Calculated properties

Ba4 O12 Sn1 Zr3 (space group P4/mmm) ((001) in-plane biaxial strain of -2%) was studied in MACE-MPA-0 (machine-learned potential), where its volume per atom equals 14.8 Å³/atom.
Rb3NbO8 (space group I-42m) was studied in PBEsol, where its volume per atom equals 16.5 Å³/atom.
Within SevenNet-l3i5 (machine-learned potential), Gd1 N1 (space group Fm-3m) (pressure: 4 GPa) is found to have a volume per atom of 15.1 Å³/atom. Measurements on Gd1 N1 (Fm-3m) at ambient pressure find a volume of 15.62 Å³/atom (diffraction).
Within revPBE, Ta2NbN3 (space group P-6) is found to have a volume per atom of 11.7 Å³/atom.
Within PBEsol, As1 Bi1 In12 P6 Sb4 (space group Cm) is found to have a volume per atom of 29.5 Å³/atom.
As4 Cd1 Ge1 P2 (space group P-6m2) was studied in PBEsol, where its volume per atom equals 18.7 Å³/atom.
Ga1 Ge2 Sb1 Te5 (space group P3m1) ((0001) in-plane biaxial strain of +1.5%) was studied in rev-vdW-DF2, where its volume per atom equals 28.6 Å³/atom.
ordered Ga<sub>0.5</sub>Al<sub>0.5</sub>As (space group Cm) (ε_[100] = +1.5%, uniaxial) was studied in CHGNet 0.3.0 (machine-learned potential), where its volume per atom equals 23.7 Å³/atom.
TiAl3-type NbGa<sub>3</sub> was studied in LDA, where its volume per atom equals 15.2 Å³/atom. When it is measured, the volume is 15.69 Å³/atom (diffraction).
Within SevenNet-l3i5 (machine-learned potential), MgCr2Se4 (space group Fd-3m) is found to have a volume per atom of 22.2 Å³/atom.
C14 NbMn<sub>2</sub> was studied in PBEsol (remark: doubtful), where its volume per atom equals 12.7 Å³/atom.
Al1 Cu2 Ni1 (space group Cmmm) was studied in PBE, where its volume per atom equals 12.3 Å³/atom.
Within PBEsol, ordered CdS<sub>0.4</sub>Se<sub>0.4</sub>Te<sub>0.2</sub> (space group I-4m2) ((100) in-plane biaxial strain of +1.5%) is found to have a volume per atom of 28.3 Å³/atom.
Within PET-OMat-S (machine-learned potential), Ag1 Lu1 S2 (space group I4<sub>1</sub>/amd) ((100) in-plane biaxial strain of -0.8%) is found to have a volume per atom of 21.2 Å³/atom.
Ga1 In2 O6 Y1 (space group R3) was studied in SevenNet-0 (machine-learned potential), where its volume per atom equals 12.8 Å³/atom.
As1 C1 N4 Ta6 (space group Pm) (ε_[100] = +1%, uniaxial) was studied in MACE-MPA-0 (machine-learned potential), where its volume per atom equals 12.8 Å³/atom.
Within PET-OMat-S (machine-learned potential), rock-salt ScAs (space group Fm-3m) is found to have a volume per atom of 20.7 Å³/atom. Experiment gives it a volume of 20.39 Å³/atom (diffraction).
B2 Mo1 (space group P6<sub>3</sub>/mmc) ((11-20) in-plane biaxial strain of +1.5%) was studied in PBE, where its volume per atom equals 9.8 Å³/atom. As measured, unstrained B2 Mo1 (P6/mmm) has a volume of 8.27 Å³/atom (diffraction).
La2 Nb1 O6 Zn1 (space group P4/mmm) was studied in PET-OMat-S (machine-learned potential), where its volume per atom equals 13.3 Å³/atom.
Ba2ZnBi2 (space group Ibam) was studied in PET-MAD-S 1.6 (machine-learned potential), where its volume per atom equals 38.1 Å³/atom. Experimentally, Ba2ZnBi2 (Ibam) has a volume of 36.96 Å³/atom (200 K, diffraction).
Within PBE, F2 V1 (space group P4<sub>2</sub>/mnm) ((001) in-plane biaxial strain of +0.5%) is found to have a volume per atom of 12.8 Å³/atom. Experimentally, unstrained F2 V1 (P42/mnm) has a volume of 12.44 Å³/atom (diffraction).
ordered CsSn<sub>0.5</sub>Ge<sub>0.5</sub>Br<sub>3</sub> (space group P4/mmm) was studied in PET-MAD-S 1.6 (machine-learned potential), where its volume per atom equals 36.8 Å³/atom.
Pd1 Pt3 Si4 (space group Pm) ((010) in-plane biaxial strain of -2%) was studied in MACE-MPA-0 (machine-learned potential), where its volume per atom equals 14.9 Å³/atom.
Within PET-OMat-S (machine-learned potential), Pt3Fe (space group Cmmm) (+4.5% biaxial strain in the (001) plane) is found to have a volume per atom of 15.8 Å³/atom. In experiments on unstrained Pt3Fe (Pm-3m), the volume is 14.42 Å³/atom (diffraction).
Within PBEsol, Mn2 O1 Se1 (space group R-3m) (pressure: 10 GPa) is found to have a volume per atom of 12.2 Å³/atom.
As1 Li2 O6 Sb1 (space group R3) was studied in SCAN, where its volume per atom equals 10.3 Å³/atom.
Ni1 Pd1 Si2 (space group Pmn2<sub>1</sub>) was studied in PBEsol, where its volume per atom equals 13.3 Å³/atom.
Ge3Si5 (space group Cmm2) (at 6 GPa) was studied in CHGNet 0.3.0 (machine-learned potential), where its volume per atom equals 20.3 Å³/atom.
Ni1 Pt1 Ru2 (space group P2/m) (pressure: 5 GPa) was studied in r2SCAN, where its volume per atom equals 13.1 Å³/atom.
Within LDA, zinc-blende Sn<sub>0.5</sub>Ge<sub>0.5</sub> is found to have a volume per atom of 27.7 Å³/atom.
Within PBEsol, Ag1 Al2 Co2 Ni1 (space group P-4m2) is found to have a volume per atom of 15.0 Å³/atom.
MgZnO2 (space group Pmc21) (-0.8% uniaxial strain along [100]) was studied in PET-MAD-S 1.6 (machine-learned potential), where its volume per atom equals 11.8 Å³/atom.